Calculated properties

DFT (PBE) run on zinc-blende AlP [F-43m], (110) surface, 7.8 Å film finished: IP = 5.77 eV
PW91 run on PbSnSTe [R3m, no. 160], (11-20) face, 4.4 Å thick finished: IP = 4.78 eV
DFT (PBEsol) run on ordered TlCl0.5I0.5 [Amm2, no. 38], ultrathin sheet, 2 ML (remark: doubtful) finished: IP = 4.84 eV
DFT (PBEsol) run on zinc-blende GaP [F-43m], (110) surface, 11.7 Å film finished: IP = 5.19 eV [expt.: ionisation energy 6.01 eV ((110) face)]
HSE06@PBE run on alpha-SnSe [Pnma, no. 62], ultrathin sheet, layer count 1 finished: IP = 4.60 eV [expt.: SnSe (orthorhombic (GeS-type, Pnma)): ionisation energy 4.92 eV ((100) face, XPS secondary cut-off)]
DFT (r2SCAN) run on arsenopyrite FeAsS, (100) face, 15.6 Å thick (remark: doubtful) finished: IP = 5.07 eV
hybrid DFT (HSE06) run on MgSn2Br6 [P-31m, no. 162], (10-10) face, 12.3 Å thick finished: IP = 6.53 eV
DFT (r2SCAN) run on KLaTiO4 [P4/nmm, no. 129], (100) face, 9.5 Å thick finished: IP = 4.68 eV